{"compound": "ordered Hf0.5Zr0.5O2", "space_group": "Pc, #7", "system": "oxygen interstitial neighboring an oxygen interstitial, alloy with ordered site occupancy", "method": "HSE06 hybrid DFT", "M_tot (q = +2) [Bohr magnetons]": 0, "M_tot (q = 0) [Bohr magnetons]": 0}
{"compound": "iridium oxide", "space_group": "Pa-3, #205", "method": "r2SCAN meta-GGA", "V/N [Å³/atom]": 10, "measured": "IrO2 (P42/mnm): volume = 10.68 Å³/atom (diffraction)"}
{"compound": "Sc6WO12", "space_group": "R-3", "system": "Sc vacancy", "method": "HSE06 hybrid DFT", "(+3/+1) thermodynamic transition level above the valence band edge [eV]": 1.11, "(+3/+1) thermodynamic transition level below the conduction band edge [eV]": 3.55, "(+1/0) thermodynamic transition level above the valence band edge [eV]": 1.62, "(+1/0) thermodynamic transition level below the conduction band edge [eV]": 3.04}
{"compound": "MgGa2V3O8", "space_group": "C2/m, #12", "system": "(1 0 0) surface, top layer Ga, then MgVO4, from the bulk band edges", "method": "r2SCAN meta-GGA", "electron affinity (EA) [eV]": 3.9}
{"compound": "Tl2Hg3S4", "space_group": "C2/c, #15", "system": "(2 0 -1) surface, top layer S, then Hg and Tl, from the bulk band edges", "method": "r2SCAN+rVV10", "electron affinity (EA) [eV]": 4.0}
{"compound": "BaPt", "space_group": "P63/mmc", "system": "(10-10) surface, ending in Ba over 2 Pt", "method": "r2SCAN meta-GGA", "WF [eV]": 1.8}
{"compound": "HgZnS2", "space_group": "Pmc21", "system": "(100) surface, ending in ZnS over HgS, from the bulk band edges", "method": "HSE06 hybrid DFT", "electron affinity (EA) [eV]": 4.8}
{"compound": "NiAs-type magnesium telluride", "space_group": "P6_3/mmc, #194", "system": "magnesium vacancy", "method": "HSE06 hybrid DFT", "(+2/−2) thermodynamic transition level above the valence band edge [eV]": 0.21, "(+2/−2) thermodynamic transition level below the conduction band edge [eV]": 1.30}
{"compound": "TiTaO4", "space_group": "I41md", "system": "(100) surface, ending in O over TiTaO2", "method": "r2SCAN+U", "sphere-integrated magnetic moment of the topmost titanium atoms [Bohr magnetons]": 0.64}
{"compound": "Zn5Te4S", "space_group": "Imm2", "system": "Eu on Zn's site, site 2a at 0 0 0", "method": "r2SCAN+rVV10 with HSE06 band edges", "number of unpaired electrons per defect of charge 0": 7}
{"compound": "ordered GaAs0.875P0.125", "space_group": "F-43m, #216", "system": "vacancy-mediated gallium self-diffusion, ion charge: 3, path: the easiest", "method": "r2SCAN on a learned potential's paths", "migration energy [eV]": 2.09}
{"compound": "spinel Y2MgSe4", "system": "magnesium interstitial", "method": "r2SCAN+rVV10 with HSE06 band edges", "remark": "further charges may be stable", "(+2/+1) thermodynamic transition level above the valence band edge [eV]": 2.03, "(+2/+1) thermodynamic transition level below the conduction band edge [eV]": 0.14, "(+1/0) thermodynamic transition level above the valence band edge [eV]": 2.13, "(+1/0) thermodynamic transition level below the conduction band edge [eV]": 0.04}
{"compound": "silicon diselenide", "space_group": "I-42d, #122", "system": "bromine atom occupying a selenium lattice site, growth conditions giving the lowest defect formation energy", "method": "r2SCAN+rVV10 with HSE06 band edges", "defect formation energy with EF halfway between the VBM and CBM [eV]": 1.34}
{"compound": "CaCu5Al7", "space_group": "Imm2, #44", "system": "(0 1 1) surface, top layer Al, then Al and 2 Al and, on the other side, top layer CaCu2, then CuAl", "method": "r2SCAN meta-GGA", "average surface formation energy [J/m^2]": 1.46, "half the trace of the mean surface stress tensor (tensile positive) [N/m]": 1.7}
{"compound": "ordered Sr0.8Ca0.2O", "space_group": "I4/m, #87", "system": "strontium on the calcium site, growth conditions giving the lowest defect formation energy", "method": "r2SCAN with HSE06 band edges", "remark": "Its formation energy is below zero at every Fermi level, so either the crystal takes up this defect in bulk, or a competing phase that would limit it isn't listed", "defect formation energy with EF halfway between the VBM and CBM [eV]": -0.14}
{"compound": "Cu2Sc2O5", "space_group": "Pna21", "system": "(100) surface, ending in O over Cu, Sc and O, from the bulk band edges", "method": "HSE06 hybrid DFT", "electron affinity (EA) [eV]": 3.2}